Simulation summary

Compound & Symmetry & Case & Functional & Remark & V/N [Å^3/atom] & lab value \\
\hline
Na2MgZrSe4 & P2/m & - & SevenNet-l3i5 (machine-learned potential) & - & 23.6 & - \\
orthorhombic MoNi$_{3}$ & Pmmm, #47 & - & SG4 & - & 11.6 & MoNi3 (Pmmn): volume = 11.90 Å³/atom (diffraction) \\
InGaAl2P4 & P-42m & - & r2SCAN & - & 21.6 & - \\
BaAu2P4 & Fddd & -1% biaxial strain in the (010) plane & PBEsol & - & 21.8 & unstrained BaAu2P4 (Fddd): volume = 22.54 Å³/atom (293 K, diffraction) \\
ordered PbGeSe0.5S0.5Te & Pm & - & r2SCAN & doubtful: the cells may differ in a second way, such as a distortion that only some of them made, so their differences needn't come from the stated change & 29.0 & - \\
Fr6O2IBr & P-6m2 & - & r2SCAN & - & 42.3 & - \\
Ga3In2Bi5 & I-4m2 & +0.8% biaxial strain in the (100) plane & HSE12 & - & 34.6 & - \\
hexagonal BaRh$_{3}$B$_{2}$ & P6/mmm, #191 & - & r2SCAN+SOC & - & 14.1 & - \\
monoclinic KInS & P2$_{1}$/m, #11 & +3% biaxial strain in the (001) plane & r2SCAN+SOC & - & 31.7 & - \\
hexagonal PtCu$_{2}$Sn$_{2}$ & P$\bar{6}$m2, #187 & - & MS0 & - & 17.8 & - \\
tetragonal Tl$_{3}$BiS$_{4}$ & I4/mmm, #139 & - & r2SCAN & - & 25.5 & - \\
tetragonal NbFe$_{2}$Ni & P4/mmm, #123 & at 2.5 GPa & MACE-MPA-0 (machine-learned potential) & - & 12.3 & - \\
trigonal GeSi$_{5}$ & P3m1, #156 & -0.75% biaxial strain in the (0001) plane & PET-OMAD-S (machine-learned potential) & - & 20.2 & - \\
orthorhombic SrCaAu$_{2}$Zn & Imm2, #44 & - & r2SCAN+rVV10 & - & 24.1 & - \\
Ca3Al4Zn2 & P-62m & - & MACE-MPA-0 (machine-learned potential) & - & 21.6 & - \\
In2S3 & Cm & - & HSE06+D3(BJ) & - & 21.8 & In2S3 (R-3c): volume = 21.83 Å³/atom (diffraction) \\
Ti4InMgC2 & P-6m2 & - & r2SCAN & - & 15.2 & - \\
hexagonal LiCaAs & P6$_{3}$/mmc, #194 & - & WC & - & 20.4 & - \\
trigonal Be$_{6}$S$_{5}$O & P31m, #157 & +0.8% biaxial strain in the (0001) plane & PET-MAD-S 1.6 (machine-learned potential) & - & 13.1 & - \\
γ-CuI & F-43m & - & N12 & - & 27.1 & volume = 27.74 Å³/atom (diffraction) \\
rhombohedral GdYIr$_{3}$Ga & R3m, #160 & - & r2SCAN & - & 17.9 & - \\
tetragonal MgNi$_{2}$Al & P4/mmm, #123 & +1.5% uniaxial strain along [110] & PBEsol & - & 12.8 & - \\
rhombohedral Bi$_{2}$PS & R$\bar{3}$m, #166 & - & PET-MAD-S 1.6 (machine-learned potential) & doubtful: it relaxed to a cell whose proportions differ from the given one's by over 8% & 25.2 & - \\
L10 NiFe & - & - & HSE06 & doubtful: it relaxed to a cell whose proportions differ from the given one's by over 8% & 11.9 & volume = 11.49 Å³/atom (diffraction) \\
tetragonal Ir$_{2}$CuAl & P4mm, #99 & - & HISS & - & 13.0 & - \\
HfZrPtSe3STe2 & Cm & - & r2SCAN+D3(BJ) & - & 25.2 & - \\
tetragonal RuRh$_{3}$Ga$_{4}$ & P4/mmm, #123 & - & HSE12 & - & 13.4 & - \\
tetragonal GeH$_{2}$ & P4$_{3}$2$_{1}$2, #96 & - & r2SCAN+rVV10 & - & 12.4 & - \\
tetragonal HfGeS & P4/nmm, #129 & - & rev-vdW-DF2 & - & 17.5 & volume = 17.25 Å³/atom (diffraction) \\
tetragonal YSi$_{2}$ & - & +1.5% uniaxial strain along [100] & r2SCAN+D3(BJ)-ATM+SOC & - & 19.0 & unstrained YSi2 (P6/mmm): volume = 17.53 Å³/atom (diffraction) \\
tetragonal MgCd$_{2}$S$_{3}$ & I$\bar{4}$m2, #119 & +1.5% uniaxial strain along [001] & r2SCAN & - & 24.5 & - \\
tetragonal CaMgZn$_{2}$Al & I$\bar{4}$m2, #119 & +1.5% biaxial strain in the (001) plane & PET-OMat-S (machine-learned potential) & - & 21.2 & - \\